Formula, Symmetry, Case, Functional, Remark, Result, experiment
L12 NiAu3, Pm-3m, at a pressure of 6 GPa, GGA-PBEsol, -, lowest zone-center optical phonon frequency (negative if imaginary) 99.50 cm^-1, -
ordered Sb2Se0.5Te2.5, P1, biaxially strained by +0.5% in the (010) plane, r²SCAN+D3(BJ), -, cell volume per atom 32.0 Å3/atom, -
γ-Si3N4, Fd-3m, -, SevenNet-0 (machine-learned potential), -, cell volume per atom 8.4 Å3/atom, "Si3N4 (P63/m): volume 10.39 Å³/atom (150 K, diffraction)"
GeSb2Te4, -, sheet, HSE06@PBE, doubtful, ionisation energy 4.58 eV, -
cubic Co3O4, -, -, GGA-PBE, -, largest on-site spin moment 2.170 μB, "ordered moment 3.02 μB (normal spinel, for Co)"
Cd2HgSTe2, P3m1, -, GGA-PBEsol, -, cell parameter a 4.432 Å; unit-cell parameter c 10.90 Å; density 6.386 g/cm^3; average nearest-neighbor distance ⟨dNN⟩ 2.673 Å, -
Sc2AlN3, C2/c, +1.5% biaxial strain in the (100) plane, PET-MAD-S 1.6 (machine-learned potential), -, "ΔE vs. the undeformed cell 7.365 meV per atom; average in-plane normal stress (+ tensile, − compressive) 7.302 GPa", -
Ta5Hf3N8, Pmm2, -, GGA-PBEsol, -, cell volume per atom 10.8 Å3/atom, -
Ni3Co4Fe7, P4/mmm, -, WC, -, magnetization M 2.02 μB/atom, -
HfNb, Cm, -, GGA-PBEsol, -, cell volume per atom 19.4 Å3/atom, -
Cu3NiPt2, Cm, -, EAM (force field), -, arithmetic mean of the Voigt and Reuss shear moduli 50.27 GPa; modulus of elasticity (Hill average) 137.3 GPa; VRH Poisson's ratio 0.366; longitudinal sound speed in the polycrystalline material 4.027 km/s; transverse wave speed cT in a polycrystalline solid 1.853 km/s; θD from elastic constants 270.9 K, -
Al2B3N5, Cm, -1.5% biaxial strain in the (001) plane, HSE, -, "calculated direct gap Eg,dir 4.355 eV", -
AlGa5N5P, Cm, -, SevenNet-l3i5 (machine-learned potential), -, E_form -0.44 eV/atom, -
cubic perovskite HfPbO3, -, -, DFT-LDA, -, cell volume per atom 13.6 Å3/atom, HfPbO3 (Pbam): volume 13.97 Å³/atom (diffraction)
Al6PAs2Sb3, Pm, -, GGA-PBE, -, direction-averaged hole mass mh (harmonic mean) 0.229 mₑ, -
ordered In0.25Ga0.75Sb, R3m, at a pressure of 2 GPa, PBE+D3(BJ), -, cell volume per atom 29.2 Å3/atom, -
half-Heusler PdScSb, -, -, MACE-MPA-0 (machine-learned potential), -, cell volume per atom 21.5 Å3/atom, -
GaAu3Zn3Sb, R3m, -, GGA-PBE, -, E_form -0.05 eV/atom, -
SnPdAg2, Pm, -, GGA-PBE, -, cell parameter a 5.221 Å; unit-cell parameter b 4.748 Å; unit-cell parameter c 5.894 Å; density 10.02 g/cm^3; average nearest-neighbor distance ⟨dNN⟩ 2.886 Å; β (conventional cell) 90.45 °, -
1T-TiSe2, P-3m1, at a pressure of 2 GPa, DFT-LDA, -, calculated band gap Eg 0.00 eV, "TiSe2 (1T, normal state (1x1x1), P-3m1) at ambient pressure: band gap 0.08 eV (300 K, ARPES)"
Y6ZnSiN8, Pm, -, GGA-PBE, doubtful: it includes the strain energy of another functional's geometry, E_form -1.24 eV/atom, -
Mo3S4Se2, -, 2D form, GGA-PBE, -, "calculated direct gap Eg,dir 1.734 eV", -
TiHfPb2O6, Amm2, -, SCAN, doubtful: it includes the strain energy of another functional's geometry, E_form -2.72 eV/atom, -
In6P5As, Cm, +2% [001] uniaxial strain, HSE06@PBE, -, "calculated direct gap Eg,dir 1.071 eV", -
AgZrSi2, P4/nmm, -, LAK, doubtful: it includes the strain energy of another functional's geometry, E_form -0.17 eV/atom, -
GeSb2STe3, -, "2D form, uniaxial strain εyy = -3%, y in-plane and ⊥ shortest lattice vector", GLLB-SC, "doubtful: the k-points may have missed a band edge, or a crossing of bands", direction-averaged hole mass mh (harmonic mean) 0.245 mₑ, -
macedonite (TiPbO3), -, biaxially strained by +3.6% in the (100) plane, GGA-PBE, doubtful: it includes the strain energy of another functional's geometry, ΔE vs. the undeformed cell -4.021 meV per atom, -
Al5P3AsSb, R3m, -, GGA-PBEsol, doubtful: it relaxed to a cell whose proportions differ from the given one's by over 8%, E_form -0.40 eV/atom, -
Nb7Pt6, R-3m, -, revPBE, -, average DOS within approximately ±0.4 eV of the Fermi level 0.830 states/eV per atom, -
ordered W0.375Mo0.625N, Pm, -, AM05, -, average DOS within approximately ±0.4 eV of the Fermi level 0.381 states/eV per atom, -
AlRuBi2O6, Pmm2, -, r²SCAN, -, average DOS within approximately ±0.2 eV of the Fermi level 0.200 states/eV per atom; spin polarisation of the electronic states near the Fermi level -90.72 %; largest on-site spin moment 0.818 μB, -
ordered MgSe0.4Te0.6, R-3m, -, PET-MAD-S 1.6 (machine-learned potential), -, incompressibility 53 GPa, -